Crystal	Space group	Case	Functional	Result	measured
copper(I) chromite (CuCrO₂)	Cmcm	+1.5% uniaxial deformation along [100]	optPBE-vdW	largest spin moment on one atom 2.742 μB; energy relative to the unstrained cell 1.408 meV/atom; uniaxial stress, positive in tension 2.921 GPa	unstrained CuCrO2 (R-3m): ordered moment = 2.8 μB (single crystal, for Cr, 5 K, neutron diffraction)
MoTaW₂	Immm	-	EAM (force field)	shear modulus (Hill average) 121.3 GPa; Young's modulus (Hill average) 314.7 GPa; Poisson's ratio (Hill average) 0.297; longitudinal speed of sound in a polycrystal 5.062 km/s; transverse speed of sound in a polycrystal 2.718 km/s; elastic Debye temperature 356.4 K	-